ordered Mg0.5Zn0.5SnO2 (space group P4/nmm), at 4 GPa
functional: r²SCAN+SOC
hole mass (harmonic mean over directions): 0.721 m_e

AuGaSe2 (space group P3m1), at 1 GPa
functional: DFT-LDA
remark: doubtful
mean Fermi velocity: 3.052 10⁵ m/s

ordered InSe0.5S0.5, two-dimensional structure
functional: DFT-LDA
lattice constant a: 3.881 Å
mean distance to the nearest neighbour: 2.558 Å
height between the outermost atoms: 5.207 Å

BaSc2SnO6 (space group R32), at 12 GPa
functional: rigid-ion Morse (force field)
volume: 12 Å³/atom

SiC (space group P-6m2)
functional: DFT-LDA
calculated band gap: 1.6 eV
expt.: SiC (4H, P63mc): band gap 3.2 eV (298 K)

YTiO3 (space group Pm-3m)
functional: MACE-MPA-0 (machine-learned potential)
remark: without LO-TO splitting
highest zone-center phonon: 652 cm-1
expt.: YTiO3 (Pnma): highest zone-centre phonon 650 cm⁻¹ (single crystal, 80 K, polarized Raman scattering)

ordered Fe3Sn0.5Si1.5Pb (space group P3m1)
functional: DFT (PBE)
calculated band gap: 0.0 eV

ordered PbHf0.5Ti0.5O3 (space group P4mm)
functional: GW (G₀W₀@PBE)
calculated smallest direct gap: 3.259 eV

Ba2GeVS6 (space group P-3m1)
functional: DFT (PBE)
remark: doubtful: it includes the strain energy of another functional's geometry
formation energy: -1.1 eV/atom

Cs2PbZnBr6 (space group Pmm2)
functional: DFT (PBE)
calculated smallest direct gap: 2.027 eV

Cr2Te2O9 (space group Fdd2)
functional: PBE+U
formation energy: -1.6 eV/atom

W2MoS6 (space group P3m1), -1.5% biaxial strain in the (0001) plane
functional: rVV10
remark: without LO-TO splitting
highest zone-center phonon: 451 cm-1

Au3In5Sn3Sb (space group Amm2), +0.75% biaxial strain in the (001) plane
functional: DFT (PBEsol)
volume: 26 Å³/atom

InGa2Al2As5 (space group Imm2)
functional: TPSS
remark: doubtful: it includes the strain energy of another functional's geometry
formation energy: -0.4 eV/atom

GeSb2Se4 (space group R-3m)
functional: DFT-LDA
remark: doubtful: it includes the strain energy of another functional's geometry
energy relative to the I-4m2 structure: 99.34 meV/atom

Sn2Si3CGe4 (space group R3m)
functional: vdW-DF
volume: 24 Å³/atom